When Cu2Si2As3P (#31) is calculated with r2SCAN, the atomic volume is 19.5 Å^3/atom. We ran r2SCAN on VRh3 (Pm-3m) and found that its atomic volume is 13.4 Å^3/atom. Experimentally, it has a volume of 13.66 Å³/atom (diffraction). We ran r2SCAN on CaNd3Te4 (#166) and found that its atomic volume is 32.2 Å^3/atom. When BiO2F (P4/mmm) is calculated with r2SCAN, the atomic volume is 18.0 Å^3/atom. We ran r2SCAN on KNbS2 (#194) and found that its atomic volume is 20.2 Å^3/atom. Experiment gives KNbS2 (P63/mmc) a volume of 19.65 Å³/atom (diffraction). When ScIrSe3 (#33) is calculated with r²SCAN+rVV10, the atomic volume is 19.9 Å^3/atom. We ran HSE06 on Li5Nb5WO18 (#1) and found that its atomic volume is 11.9 Å^3/atom. When Ag3Sc7O12 (#162) is calculated with r²SCAN+rVV10, the atomic volume is 13.2 Å^3/atom. When BaLaZnTl (#216) is calculated with r2SCAN, the atomic volume is 32.6 Å^3/atom. When NbBe2C2 (#164) is calculated with r2SCAN, the atomic volume is 8.6 Å^3/atom. When Bi2MgTe4 (#166) is calculated with HSE06+D3, the atomic volume is 30.2 Å^3/atom. When ScSbTe2I2 (C2/m) is calculated with r²SCAN+D4, the atomic volume is 37.1 Å^3/atom. When BaCaMgWN4 (#14) is calculated with r2SCAN, the atomic volume is 15.5 Å^3/atom. We ran r2SCAN on CuTaMoO6 (#18) (without spin polarization) and found that its atomic volume is 11.9 Å^3/atom. We ran r²SCAN+rVV10 on Hg6GeTe4S4 (#216) and found that its atomic volume is 29.1 Å^3/atom. When Y4CoGa3W4O24 (#1) is calculated with r²SCAN+rVV10, the atomic volume is 11.2 Å^3/atom.